DFT results

Q: What does MACE-MPA-0 (machine-learned potential) give for Pd$_{7}$Sb [Fm$\bar{3}$m, no. 225]?
A: The shear modulus (Hill average) is 42.19 GPa, the Young's modulus (Hill average) is 115.8 GPa, the elastic constant C11 is 180.8 GPa, the elastic constant C12 is 136.5 GPa, the elastic constant C44 is 64.84 GPa and the Poisson's ratio (Hill average) is 0.372.

Task: estimate the DFT (LDA) result for LiCu$_{3}$SSe [P3m1, no. 156].
Answer: mean electron effective mass 0.21 electron masses

Q: What does DFT-PBEsol give for Sr$_{3}$TaVO$_{8}$ [R3m, no. 160]?
A: The volume is 14.7 Å³ per atom.

Q: What does MACE-MPA-0 (machine-learned potential) give for Nb$_{4}$Ru$_{3}$Mo$_{2}$ [P$\bar{3}$m1, no. 164]?
A: The bulk modulus is 255 GPa.

Task: estimate the DFT-HSE06 result for Sr$_{3}$SSe$_{2}$ [P$\bar{3}$m1, no. 164] (under 0.5 GPa pressure).
Answer: calculated band gap 3.13 eV

Task: estimate the DFT-PBEsol result for InAu$_{2}$AsS$_{4}$ [P1, no. 1] (under 6 GPa pressure) (remark: without LO-TO splitting).
Answer: highest zone-center phonon frequency 372 cm⁻¹

Q: What does DFT-r2SCAN give for AsVO$_{4}$ [I4$_{1}$/amd, no. 141]?
A: The calculated band gap is 1.63 eV.

Task: estimate the DFT-HSE06 result for Ta$_{3}$Ni [P4/mmm, no. 123].
Answer: volume 16.2 Å³ per atom

Task: estimate the WC result for CaLa2Te3 [P-3m1] (+5.4% shear strain between [0001] and [1-100]).
Answer: density of states within about 0.2 eV of the Fermi level 0.498 states/eV per atom

Q: What does DFT-r2SCAN give for BaCa$_{2}$P$_{2}$ [P$\bar{3}$m1, no. 164] (uniaxial strain ε = -1.5% along [11$\bar{2}$0])?
A: The energy relative to the unstrained cell is 1.214 meV/atom and the uniaxial stress, positive in tension is -0.836 GPa.

Q: What does HISS give for Ca$_{2}$Co$_{3}$Au [R$\bar{3}$m, no. 166] (-2% isotropic strain within the (10$\bar{1}$0) plane)?
A: The calculated band gap is 0.00 eV.

Q: What does PET-OMat-S (machine-learned potential) give for B1 zinc monoxide (uniaxial strain ε = +1% along [001]) (remark: without LO-TO splitting)?
A: The highest zone-center phonon frequency is 226 cm⁻¹.
Measurements on ZnO (P63mc) find a highest zone-centre phonon of 552 cm⁻¹ (the silent B1 mode, at 10 K, by inelastic neutron scattering, on a single crystal).

Q: What does r2SCAN+SOC give for La$_{3}$Hg$_{2}$ [I4/mmm, no. 139]?
A: The volume is 30.4 Å³ per atom.

Q: What does DFT-r2SCAN give for Mo$_{8}$CrW [P$\bar{1}$, no. 2]?
A: The formation energy is 0.06 eV per atom.

Task: estimate the MACE-MPA-0 (machine-learned potential) result for Mn$_{2}$Ge [P6$_{3}$/mmc, no. 194] (shear strain of +3% between the [0001] and [11$\bar{2}$0] directions).
Answer: lowest optical phonon at the zone centre (negative if imaginary) -52.02 cm⁻¹

Task: estimate the DFT-r2SCAN result for HfGeSi$_{2}$O$_{8}$ [Immm, no. 71] (remark: doubtful: two programs disagree under PBEsol).
Answer: calculated band gap 3.28 eV

Q: What does DFT-PBEsol give for Mg3Sc4Rh [P4/mmm] (remark: doubtful)?
A: The spin polarisation near the Fermi level is 4.25 %.

Q: What does DFT-HSE06 give for MoPdGe [P$\bar{6}$2m, no. 189] (remark: doubtful: it includes the strain energy of another functional's geometry)?
A: The formation energy is -0.16 eV per atom.

Task: estimate the DFT-r2SCAN result for alpha-silver gallate.
Answer: formation energy -1.45 eV per atom

Q: What does DFT-PBEsol give for Lu$_{2}$Pb$_{2}$O$_{7}$ [Fd$\bar{3}$m, no. 227] (remark: doubtful)?
A: The static dielectric constant is 22.9.

Task: estimate the HSE12+SOC result for half-Heusler MgCuSb [F-43m].
Answer: calculated band gap 0.00 eV

Task: estimate the r2SCAN-L result for LuGaCO [R$\bar{3}$m, no. 166].
Answer: calculated band gap 1.06 eV

Task: estimate the SOGGA result for Zr$_{2}$Ni$_{2}$Sn [Cmmm, no. 65].
Answer: calculated band gap 0.00 eV

Task: estimate the HISS result for Sc$_{4}$P$_{3}$N [Pm$\bar{3}$m, no. 221] (remark: doubtful: the cell and its end members may not have kept one structure).
Answer: energy of mixing from ScN and ScP in the Fm-3m structure 315.5 meV/atom